Calculated properties

compound; space group; system; theory; remark; volume [Å^3/atom]; experiment
Cs2LiInCl6; P-3m1; -; vdW-DF-cx; -; 28.1; Cs2LiInCl6 (R-3m): volume = 28.02 Å³/atom (diffraction)
MgCu2SiTe4; I-42m; -; PBEsol; -; 27.3; -
Sn3Ge8Pb; P3m1; -; rVV10; -; 29.5; -
MgCdZnSe3; Imm2; -; r²SCAN; -; 25.9; -
LiCuGa2Se3S; Cm; -; r²SCAN; -; 21.4; -
YSc2Au3; P4/mmm; -; r2SCAN+rVV10; -; 20.3; -
Ta2Ti2CN3; P3m1; -; SCAN; -; 10.5; -
BaAs2Sb; C2/m; -; MACE-MPA-0 (machine-learned potential); -; 31.3; -
Y2PdAg; P4/mmm; +2% (110) biaxial strain; PET-OMat-S (machine-learned potential); -; 23.4; -
Ir2ZnAl; Fm-3m; -; HSEsol; -; 13.1; -
OsGaCl6; R-3m; -; r2SCAN+rVV10; not the ground state; 30.6; -
CaIrGe2; R-3m; -; MACE-MPA-0 (machine-learned potential); -; 20.2; -
ErPdSn; P-62m; -; SevenNet-l3i5 (machine-learned potential); -; 21.6; -
Y4N2BrCl5; Cm; -; HSE06; -; 24.7; -
PdLiIn2; Fm-3m; -; LDA; -; 16.7; -
Rb2KNaAu4Se2S2; Imm2; -; HSE06; -; 31.3; -